Calculated properties

ordered Sb₀.₅As₀.₅Bi₃ (space group R3m) / r²SCAN (remark: without LO-TO splitting) / highest Γ-point phonon frequency 162 1/cm
anatase TiO2 (space group I41/amd), +3% shear strain between [001] and [100] / r2SCAN+D3(BJ)-ATM (remark: without LO-TO splitting) / highest Γ-point phonon frequency 637 1/cm [observed: unstrained TiO2 (anatase, I41/amd): highest zone-centre phonon = 639 cm⁻¹ (powder, Raman)]
La-In-Al compound LaIn₂Al (space group P4/mmm) / HSE12s (remark: without LO-TO splitting) / highest Γ-point phonon frequency 208 1/cm
Pd-Ag compound PdAg₅ (space group Cmmm) / HSE06 (remark: without LO-TO splitting) / highest Γ-point phonon frequency 165 1/cm
Mg₄Sn₃GeP₈ (space group P1) / PET-OMAD-S (machine-learned potential) (remark: without LO-TO splitting) / highest Γ-point phonon frequency 364 1/cm
scandium indium sulfide (ScIn₃S₆) (space group R3) / SevenNet-l3i5 (machine-learned potential) (remark: without LO-TO splitting) / highest Γ-point phonon frequency 315 1/cm
W-Pt compound WPt₃ (space group Pmmm) / r²SCAN (remark: without LO-TO splitting) / highest Γ-point phonon frequency 199 1/cm
SrPbFeBiO6 (space group F-43m), on the lattice of SrPbFeNbO6 / PBEsol (remark: doubtful; without LO-TO splitting) / highest Γ-point phonon frequency 636 1/cm